Crystal; Symmetry; Case; experiment; Method; Remark; Volume [A^3/atom]
TiNbAl6; C2/m; +1% biaxial strain in the (100) plane; -; rev-vdW-DF2; -; 16.2
Ge2Si5; Cm; -; -; GGA-PBEsol; -; 20.9
Ru9Pt; No. 187; -1% biaxial strain in the (10-10) plane; -; GGA-PBEsol; -; 13.3
Au5CoSn6; P-3m1; -; -; vdW-DF; -; 24.5
BaSrZrTiO6; No. 84; -; -; rigid-ion Morse (force field); doubtful; 13.4
Pt2Ni3Ge2Si3; No. 156; at 3 GPa; -; r²SCAN; -; 14.8
Ti4Sn2CN; No. 164; -; -; WC; -; 14.5
V3Ge; No. 194; -; V3Ge (Pm-3n): volume = 13.48 Å³/atom (diffraction); PET-OMat-S (machine-learned potential); -; 13.7
Sc2YAlO6; R3; -; -; GGA-PBEsol; -; 11.4
wurtzite SiC; -; -; volume = 10.34 Å³/atom (diffraction); SevenNet-0 (machine-learned potential); -; 10.5
alpha-CsPbCl3; -; -; volume = 35.22 Å³/atom (diffraction); r²SCAN; -; 36.1
Li4HgGeO4; No. 12; at 3 GPa; -; GGA-PBEsol; -; 10.3
Mg2GeSiO6; No. 146; +2% biaxial strain in the (0001) plane; -; GGA-PBEsol; -; 9.6
Sr2ScNbO6; No. 38; -; -; WC; -; 13.3
BaSrPdO3; Imm2; -; -; CHGNet 0.3.0 (machine-learned potential); -; 17.0
CrSe; No. 225; at 3 GPa; CrSe (P63/mmc) at ambient pressure: volume = 17.97 Å³/atom (diffraction); SevenNet-0 (machine-learned potential); -; 18.8
HfMo2N3; No. 8; -; -; GGA-PBE; -; 10.7
PbAl2HfO6; No. 123; -; -; DFT-LDA; -; 9.8
Li5F3Cl2; No. 166; at 6 GPa; -; r²SCAN; -; 10.3
Co2AgCu2; No. 166; -1.2% biaxial strain in the (0001) plane; -; EAM (force field); -; 12.7
Zn3S2Te; I-4m2; -3% biaxial strain in the (001) plane; -; r²SCAN; -; 21.8
ScHf5; No. 189; at 3 GPa; -; PET-MAD-S 1.6 (machine-learned potential); -; 21.9
GeWO5; No. 107; -; -; GGA-PBEsol; -; 16.2
Cd2Re2O7; Fd-3m; -; volume = 12.13 Å³/atom (diffraction); GGA-PBEsol; -; 12.2